First-principles data

[GGA-PBE] A15 niobium-tin: lattice constant a = 5.316 angstrom; vs measured: a = 5.29 Å (A15, annealed at 1200 C)
[r²SCAN] NbZrCN [#160], S substituting for N (SN), doped with 25% sulfur: lattice constant a = 3.279 angstrom, cell length c = 16.13 angstrom, average distance from the impurity site to the 6 nearest atoms = 2.511 angstrom, per-atom volume change ΔV/V0 = 6.557 %
[GGA-PBEsol] hcp magnesium: lattice constant a = 3.180 angstrom, cell length c = 5.138 angstrom, mass per unit volume = 1.794 g/cm^3, mean distance to the closest neighbouring atom = 3.158 angstrom, minimum interatomic distance = 3.158 angstrom; vs measured: a = 3.21, c = 5.21 Å (hcp, 298 K), density 1.738 g/cm³ (near STP)
[LDA] GaIn2N3 [#156]: lattice constant a = 3.386 angstrom, cell length c = 16.62 angstrom
[GGA-PBE] CoCuSi4 [R-3m]: lattice constant a = 3.881 angstrom, cell length c = 19.01 angstrom
[GGA-PBE] ScYbSi2 [#38], Ga substituting for Si (GaSi) (8-fold site), 12.5% Ga-doped, at a (100) biaxial strain of +0.75% (ordered structure's axes): lattice constant a = 3.770 angstrom, lattice parameter b = 4.245 angstrom, cell length c = 10.46 angstrom, average distance from the impurity site to the 2 nearest atoms = 2.493 angstrom, per-atom volume change ΔV/V0 = 0.958 %
[GGA-PBE] NaAgClBr [R3m]: lattice constant a = 4.145 angstrom, cell length c = 19.68 angstrom, mass per unit volume = 4.189 g/cm^3, mean distance to the closest neighbouring atom = 2.850 angstrom, minimum interatomic distance = 2.827 angstrom
[GGA-PBEsol] beta-Ge3N4 [P63/m]: lattice constant a = 8.051 angstrom, cell length c = 3.082 angstrom; vs measured: a = 8.028, c = 3.077 Å (β)
[GGA-PBE] Sb4Se3Te3 [#2], Br substituting for Se (BrSe) (3-fold site), 1 out of 9: lattice constant a = 4.255 angstrom, lattice parameter b = 7.307 angstrom, cell length c = 10.92 angstrom, average distance from the impurity site to the 3 nearest atoms = 3.103 angstrom, per-atom volume change ΔV/V0 = 3.427 %
[PBE+D3(BJ)] Sb2SeTe2 [#8], I substituting for Te (ITe) (site 4 of 4), doped with 12.5% iodine: lattice constant a = 19.88 angstrom, lattice parameter b = 4.192 angstrom, cell length c = 7.351 angstrom, average distance from the impurity site to the 6 nearest atoms = 3.200 angstrom, per-atom volume change ΔV/V0 = 1.973 %
[GGA-PBEsol] Nb3CrS6 [#182]: lattice constant a = 5.711 angstrom, cell length c = 11.89 angstrom; vs measured: a = 5.74, c = 12.108 Å (sqrt3 x sqrt3 Cr-intercalated 2H-NbS2, 293 K, single crystal X-ray diffraction)
[GGA-PBEsol] FeCo2 [P-3m1]: lattice constant a = 2.466 angstrom, cell length c = 6.074 angstrom, mass per unit volume = 9.020 g/cm^3, mean distance to the closest neighbouring atom = 2.443 angstrom, minimum interatomic distance = 2.432 angstrom